Calculated properties

According to PBE0, ordered In₀.₅Sc₀.₅N (P3m1, No. 156) (+1% uniaxial strain along [1-100]) has a calculated energy band gap of 3.16 eV. At the DFT (LDA) level, Hf₅Nb₃C₈ (P4/mmm, No. 123) (+1.5% biaxial strain in the (100) plane, other dimensions held) shows a D(E) averaged from about 0.4 eV below to about 0.4 eV above EF of 0.255 states/eV per atom. Experiment gives Cu2ZnSnSe4 (I-42m) a volume of 22.93 Å³/atom (diffraction). According to DFT-PBEsol, stannite Cu₂ZnSnSe₄ has a volume of 22.7 Å³/atom. At the DFT (LDA) level, RuPtNiSi6 (P3m1) shows a theoretical density of 6.742 g/cm³, a mean nearest-neighbour distance of 2.363 Å, a unit-cell parameter a of 3.893 Å, a unit-cell edge length c of 9.823 Å and a mean distance between the platinum site and the 8 closest atoms of 2.467 Å. According to DFT (r2SCAN), ZrWSi₂ (Pmmm, No. 47) has a D(E) averaged from about 0.2 eV below to about 0.2 eV above EF of 0.518 states/eV per atom and an average electron speed at the Fermi level of 5.737 10⁵ m/s. At the MACE-MPA-0 (machine-learned potential) level, HfWO₄ (Pc, No. 7) (-2.25% biaxial strain in the (100) plane) shows an average in-plane stress (tensile positive) of -7.080 GPa. At the r2SCAN+SOC level, La₃Pb (Pm3̄m, No. 221) shows a D(E) averaged from about 0.2 eV below to about 0.2 eV above EF of 1.353 states/eV per atom. As measured, unstrained FeCo2In (Fm-3m) has a = 5.716 Å (diffraction). According to DFT-PBEsol, Heusler FeCo2In (Fm-3m) (+1% uniaxial strain along [111]) has a unit-cell parameter a of 5.891 Å, a theoretical density of 9.373 g/cm³, a mean nearest-neighbour distance of 2.542 Å, a shortest In–neighbor distance in the first coordination shell of 2.547 Å, a first-shell In bond distance (max.) of 2.562 Å and a mean transverse normal strain of -0.278 %. Measurements on ZrO2 (P21/c) find a volume of 11.72 Å³/atom (diffraction). According to DFT-PBEsol, rutile-type ZrO₂ has a volume of 12.6 Å³/atom. According to DFT (r2SCAN), a two-dimensional structure of AlS (on the lattice of GaS) (remark: without LO-TO splitting) has a top zone-centre optical mode of 498 cm-1. At the DFT-PBEsol level, ordered Ta₀.₅Nb₀.₅Sb (Pc, No. 7) (remark: without LO-TO splitting) shows a top zone-centre optical mode of 255 cm-1. According to GFN1-xTB (tight binding), a two-dimensional structure of PtS₂ (+2% biaxial strain in its plane) has an electron effective mass of 0.82 mₑ.